r²SCAN+rVV10 predicts that RaHfS3 (space group P63/mmc) has an average volume per atom of 25.8 Å^3/atom.
r²SCAN+rVV10 predicts that KEuSnF6 (space group P-6) has an average volume per atom of 14.1 Å^3/atom.
r²SCAN predicts that the strontium iron rhodium oxide Sr2FeRhO4 (space group #139) has an average volume per atom of 13.6 Å^3/atom.
r²SCAN predicts that ThRuSn (space group P4/nmm) has an average volume per atom of 24.4 Å^3/atom.
r²SCAN predicts that Na2Zn(N3)4 (space group #12) has an average volume per atom of 14.3 Å^3/atom.
rev-vdW-DF2 predicts that defect chalcopyrite CdIn2Te4 (space group #82) has an average volume per atom of 35.6 Å^3/atom. As measured, CdIn2Te4 (I-4) has a volume of 34.10 Å³/atom (diffraction).
r²SCAN+rVV10 gives the barium beryllium chloride BaBe2Cl6 (space group #5) an average volume per atom of 22.6 Å^3/atom.
r²SCAN gives TbPo (space group #225) an average volume per atom of 31.7 Å^3/atom. Experiment gives it a volume of 30.58 Å³/atom (diffraction).
r²SCAN predicts that VAl3B4 (space group R-3m) has an average volume per atom of 10.2 Å^3/atom.
r²SCAN+rVV10 gives the barium zinc chloride Ba2ZnCl6 (space group #189) an average volume per atom of 28.3 Å^3/atom.
optB86b-vdW gives InTeBr (space group #14) an average volume per atom of 34.7 Å^3/atom. As measured, it has a volume of 34.31 Å³/atom (diffraction).
r²SCAN gives Ra2Au3Ge5 (space group Ibam) an average volume per atom of 23.7 Å^3/atom.
r²SCAN gives Cu2CoRhO4 (space group R-3m) an average volume per atom of 10.7 Å^3/atom.
r²SCAN+rVV10 gives K4O(O2) (space group #12) an average volume per atom of 19.7 Å^3/atom.
r²SCAN+rVV10 gives Na3AsSe4 (space group #217) an average volume per atom of 24.3 Å^3/atom.
r²SCAN+D4 gives ordered Ga0.5Al0.5PS4 (space group #16) an average volume per atom of 25.5 Å^3/atom.
r²SCAN predicts that Nd3B2N4 (space group #71) has an average volume per atom of 13.4 Å^3/atom.
r²SCAN gives the potassium aluminum hydride KAlH4 (space group #63) an average volume per atom of 13.8 Å^3/atom. In experiments on KAlH4 (I41/a), the volume is 15.62 Å³/atom (diffraction).
r²SCAN predicts that the yttrium gold oxide YAuO3 (space group #62) has an average volume per atom of 13.4 Å^3/atom.
r²SCAN+rVV10 gives the potassium magnesium tin iodide K2MgSnI6 (space group #149) an average volume per atom of 43.6 Å^3/atom.
r²SCAN+rVV10 predicts that demicheleite-(Cl) (BiSCl) (space group Pnma) has an average volume per atom of 25.1 Å^3/atom. Measurements on BiSCl (Pnma) find a volume of 25.79 Å³/atom (diffraction).
r²SCAN+rVV10 predicts that NaLaOS (space group #129) has an average volume per atom of 19.6 Å^3/atom.
r²SCAN predicts that the Li-Ba-Zn compound Li7BaZn2 (space group #160) has an average volume per atom of 22.4 Å^3/atom.
r²SCAN+rVV10 gives the cesium tin chloride CsSnCl3 (space group #194) an average volume per atom of 33.2 Å^3/atom. When CsSnCl3 (Pm-3m) is measured, the volume is 33.35 Å³/atom (diffraction).
r²SCAN gives the indium gallium selenide InGaSe3 (space group #169) an average volume per atom of 27.3 Å^3/atom.
r²SCAN predicts that the Hf-Ta-Nb compound HfTaNb4 (space group #6) has an average volume per atom of 18.6 Å^3/atom.
r²SCAN+rVV10 gives RbCl2F (space group #123) an average volume per atom of 26.1 Å^3/atom.
GGA-PBEsol predicts that the lutetium actinium sulfide LuAcS3 (space group #62) has an average volume per atom of 22.9 Å^3/atom.
r²SCAN gives BaMg3Zn2 (space group P6/mmm) an average volume per atom of 25.2 Å^3/atom.
r²SCAN+rVV10 predicts that Pb2ZnO2I2 (space group C2/m) has an average volume per atom of 23.9 Å^3/atom.
r²SCAN+rVV10 gives CsW4S8 (space group P-6m2) an average volume per atom of 24.3 Å^3/atom.
r²SCAN gives the Yb-In-Sn compound Yb2InSn2 (space group #65) an average volume per atom of 25.8 Å^3/atom.